Mg2ZnO3 [P-6m2] | PBE (remark: without LO-TO splitting) | highest-frequency Γ mode without LO–TO splitting 570 1/cm
rhombohedral PbMgSeTe [R3m] | PBE | V/N 28.2 Å³/atom
trigonal HfSeTe [P3m1] | PBE+D3(BJ) | average DOS within approximately ±0.2 eV of the Fermi level 0.218 states/eV per atom | average Fermi velocity 4.199 10⁵ m/s
cubic LuTbFe4 [F-43m] | SevenNet-0 (machine-learned potential) | ΔH_f -0.19 eV atom⁻¹
trigonal Ir2Ni [P-3m1] | PET-OMat-S (machine-learned potential) | ΔH_f 0.02 eV atom⁻¹
monoclinic manganese thiophosphate [C2/m] | rev-vdW-DF2 | CBM effective mass 1.84 mₑ
MnFe3 [Cmmm] | PBEsol | magnetic moment per atom 1.80 μB/atom
rhombohedral ordered Cd0.5Zn0.5SnO3 [R3], -2.25% equibiaxial strain in (10-10), other strain components zero | PBEsol | avg. in-plane stress (+ = tension) -8.104 GPa
tetragonal ordered In0.75Ga0.25S [I-42m] | PBE | V/N 25.2 Å³/atom
hexagonal barium hafnium sulfide [P63/mmc] | r²SCAN | CBM effective mass 0.23 mₑ
Mn3PdN antiperovskite, spin polarisation off | PBEsol | average DOS within approximately ±0.4 eV of the Fermi level 1.342 states/eV per atom | energy referenced to the solution from a ferromagnetic initial guess 63.09 meV per Mn atom
rhombohedral RuPd [R-3m] | SevenNet-0 (machine-learned potential) | V/N 14.7 Å³/atom
GeSb2Se4 [R3m] | LDA (remark: without LO-TO splitting) | highest-frequency Γ mode without LO–TO splitting 214 1/cm
Lu2CaS4 [Fd-3m] | PBEsol (remark: doubtful: it includes the strain energy of another functional's geometry) | ΔH_f -2.12 eV atom⁻¹
Nd2CuO4-type La2PdO4 | PBE | V/N 15.2 Å³/atom; vs measured: volume 14.82 Å³/atom (diffraction)
cubic LaAlO3 [Pm-3m], -3% uniaxial strain along [111] | TPSS | energy difference ΔE with respect to the unstrained lattice 12.88 meV/atom | σ (uniaxial, tension positive) -12.51 GPa